Calculated properties

[HSE] CuSnCl3 (space group No. 6): computed band gap = 3.45 eV
[HSE] Cu3HgZn (space group No. 15): computed band gap = 0.00 eV
[MS0] anti-NiAs-type niobium(III) nitride, at 1.5 GPa: computed band gap = 0.00 eV; vs experiment: NbN (Fm-3m) at ambient pressure: band gap = 0 eV (a metal, no gap)
[HSE] Cu2HgPbSe2Te2 (space group No. 5): computed band gap = 0.00 eV
[PBEsol+DMFT] Mg2PdO4 (space group Cmmm): computed band gap = 2.64 eV
[MS2] GeP2O6F2 (space group No. 147): computed band gap = 5.72 eV
[AM05] Nb5Mo4Fe (space group No. 123): computed band gap = 0.00 eV
[vdW-DF2] Zr8In4Cd3Ga (space group No. 139): computed band gap = 0.00 eV
[HSE] Pd15AgSn4 (space group No. 123): computed band gap = 0.00 eV
[r²SCAN+D3(BJ)] CCl2F3I (space group No. 64): computed band gap = 2.47 eV
[r²SCAN] MnPt3Ni4 (space group No. 123), +1% biaxial strain in the (001) plane, other dimensions held (remark: not the ground state): computed band gap = 0.00 eV
[HSE06+D3] LaH2Br (space group No. 166): computed band gap = 3.19 eV
[PBEsol+DMFT] ZrNiGe (space group P4/nmm), at 5 GPa: computed band gap = 0.00 eV
[LDA] PdNi3 (space group Imm2), spins ferromagnetic: computed band gap = 0.00 eV
[HSE] MgCd3S4 (space group I-42m): computed band gap = 2.67 eV
[r²SCAN] CaAuAs (space group No. 187), +1.2% uniaxial strain along [1-100]: computed band gap = 0.00 eV
[HSE] Nb16CuPt (space group No. 65), +0.8% biaxial strain in the (010) plane: computed band gap = 0.00 eV
[HSE] PdPtNi4B2 (space group No. 38), +0.8% biaxial strain in the (001) plane (remark: doubtful: it relaxed to a cell whose proportions differ from the given one's by over 8%): computed band gap = 0.00 eV
[PBEsol+DMFT] LiRu3C (space group No. 221): computed band gap = 0.00 eV
[LDA] KRuO3 (space group R-3), +1.5% biaxial strain in the (0001) plane: computed band gap = 0.00 eV
[mBEEF] elemental fluorine (F) (space group No. 217): computed band gap = 3.82 eV
[evGW0@r²SCAN] ordered In0.5Al0.5N (space group No. 156): computed band gap = 2.34 eV; vs experiment: In0.5Al0.5N (alloy, wurtzite, P63mc): optical gap = 2.56 eV (film, sputtered on sapphire, degenerate n-type 10^20-10^21 cm-3, Burstein-Moss shifted)
[GGA-PBEsol] Hf3FeNi2 (space group P4/mmm): computed band gap = 0.00 eV
[GLLB-SC] ordered ZnS0.5Se0.25Te0.25 (space group No. 156), +2% uniaxial strain along [0001]: computed band gap = 0.64 eV
[mBJ] polar orthorhombic hafnium(IV) oxide (space group No. 29), -2.25% uniaxial strain along [001]: computed band gap = 6.12 eV; vs experiment: unstrained HfO2 (phase not stated): band gap = 5.5 eV (approximate)
[r²SCAN] KScIn2Br6 (space group R3), at 3 GPa: computed band gap = 2.87 eV
[HSE12] Lu2C2N4O (space group No. 15), -1.5% biaxial strain in the (001) plane: computed band gap = 5.33 eV
[r²SCAN+D3(BJ)] oxygen difluoride (OF2) (space group No. 62), at 8 GPa (remark: doubtful): computed band gap = 2.68 eV
[B3PW91] Sn3GeO8 (space group Immm): computed band gap = 3.15 eV
[HSE] LiBi2NbO6 (space group No. 146): computed band gap = 4.37 eV
[HISS] Ta5Al (space group No. 12): computed band gap = 0.00 eV
[r²SCANh] ordered In0.5Al0.5P0.25As0.75 (space group No. 156): computed band gap = 1.47 eV